crystal & space group & method & remark & magnetic moment [μB per atom] & measured \\
\hline
Tb$_{2}$FeNiC$_{2}$ & P4$_{2}$/mcm & r²SCAN & 4f moments left out & 0.00 & - \\
Cu$_{2}$O(SO$_{4}$) & P4$_{3}$2$_{1}$2 & r²SCAN+U & - & 0.00 & CuS0.5O2.5 (alloy, C2/m): saturation moment per atom = 0.0575 μB (along b, 1.5 K, neutron diffraction) \\